HSE06 gives the (112̄0) surface plane of MgCd₂Hg₂Te₅ [R3m] (slab thickness = 6.9 Å) a theoretical minimum direct energy gap of 1.951 eV.
HSE06 gives the (001) surface plane of InSnSe₃ [P1̄] (slab thickness = 7.2 Å) a theoretical minimum direct energy gap of 2.241 eV.
HISS+SOC predicts that an ultrathin sheet of BiSbSeTe₂ [R3̄m] (layer count 2) has a theoretical minimum direct energy gap of 0.404 eV.
HSE12 gives the (110) surface of Pb2SeTe [P2/m] (11.5 Å film) a theoretical minimum direct energy gap of 1.342 eV. As measured, bulk PbSe0.5Te0.5 (alloy, Fm-3m) has a band gap of 0.3 eV (300 K, optical gap).
HSE06+D3 predicts that a sheet of AlBiSe [P21/m] (1 layer) has a theoretical minimum direct energy gap of 1.670 eV.
r2SCAN gives the (010) surface plane of Sr₂LuNbO₆ [P2₁/c] (slab thickness = 11.6 Å) a theoretical minimum direct energy gap of 3.334 eV.
N12-SX predicts that the (010) surface of HfTi2SiO8 [Imm2] (9.7 Å film) has a theoretical minimum direct energy gap of 2.774 eV.
HISS+SOC gives the (010) surface plane of Pb₃TeO₄I₂ [Amm2] (slab thickness = 8.6 Å) a theoretical minimum direct energy gap of 2.119 eV.